compound & symmetry & system & experiment & functional & remark & result \\
\hline
trigonal Sn3S5Se & No. 157 & - & - & LDA & - & theoretical smallest direct gap 1.330 eV \\
low cristobalite (SiO2) & - & uniaxial strain ε = +1% along [001] & unstrained SiO2 (P42/mnm): optical gap 8.75 eV (single crystal, 290 K, optical absorption threshold) & HSEsol & - & theoretical smallest direct gap 7.372 eV \\
trigonal Na2SnF6 & No. 162 & - & - & HSE & - & theoretical smallest direct gap 7.795 eV \\
rhombohedral In3GaAlN5 & No. 160 & (10-10) biaxial strain, ε = +1.5% & - & HSE & - & theoretical smallest direct gap 1.127 eV; total energy per atom referenced to zero strain 5.696 meV atom⁻¹; average in-plane normal stress (+ tensile, − compressive) 4.431 GPa \\
rhombohedral CdZn4S3Te2 & No. 160 & 4 GPa & - & HSE12s & - & theoretical smallest direct gap 1.401 eV \\
cubic ordered Ge0.875Si0.125 & No. 215 & - & - & MGGAC & - & theoretical smallest direct gap 1.285 eV \\
SeO2 & P42/mbc & +0.75% shear strain between [110] and [001] & - & HSE06+D3(BJ) & - & theoretical smallest direct gap 5.458 eV; total energy per atom referenced to zero strain 0.022 meV atom⁻¹; τ 0.061 GPa \\
tetragonal GaPO4 & No. 82 & - & GaPO4 (P3121): band gap 7.1 eV & HSEsol & - & theoretical smallest direct gap 6.958 eV \\
CdHgZn2S4 & Cm & +1.5% uniaxial strain along [010], other dimensions held & - & sX-LDA & - & theoretical smallest direct gap 1.719 eV \\
orthorhombic BaS2 & No. 71 & - & - & HSE & - & theoretical smallest direct gap 2.539 eV \\
monoclinic C2Br4S2 & No. 14 & - & - & evGW0@r2SCAN & - & theoretical smallest direct gap 4.583 eV \\
triclinic Zn4SeS3Br4 & No. 1 & - & - & HSE & - & theoretical smallest direct gap 3.323 eV \\
orthorhombic MgInAlO4 & No. 74 & - & - & SCAN0 & - & theoretical smallest direct gap 5.431 eV \\
rhombohedral CuAl4InO8 & No. 160 & at the lattice parameters of CuAl4GaO8 & - & HSE & - & theoretical smallest direct gap 2.376 eV \\
rhombohedral LiSnNO & No. 160 & at the lattice parameters of LiGeNO & - & B1WC & - & theoretical smallest direct gap 2.787 eV \\
monoclinic NaAl2S3I & No. 8 & ε_biax = -2.25% in the (001) plane, all other strains zero & - & DD-r2SCANH & - & theoretical smallest direct gap 4.569 eV \\
monoclinic CsRb2Au3Br6 & No. 12 & - & - & HSE & - & theoretical smallest direct gap 4.534 eV \\
SnO2 & I-42d & - & SnO2 (P42/mnm): band gap 3.6 eV (0 K) & HSE & - & theoretical smallest direct gap 4.135 eV \\
rhombohedral AuCNS & No. 160 & - & - & HSE & - & theoretical smallest direct gap 2.421 eV \\
trigonal BaZrV2O8 & No. 164 & - & - & r²SCAN & - & theoretical smallest direct gap 3.402 eV \\
monoclinic CH4 & No. 15 & - & - & r2SCAN+D3(BJ) & - & theoretical smallest direct gap 8.412 eV \\
BeMgSn2As4 & I-42m & - & - & BEEF-vdW & doubtful: the gap is so narrow that the bands may be crossed or inverted & theoretical smallest direct gap 0.114 eV \\
monoclinic CsRbAlInO4 & No. 10 & - & - & DD-RSH-CAM & - & theoretical smallest direct gap 5.488 eV \\
orthorhombic BaCaZnBi2 & No. 36 & (001) biaxial strain, ε = +0.5% & - & HSE12 & - & theoretical smallest direct gap 0.606 eV \\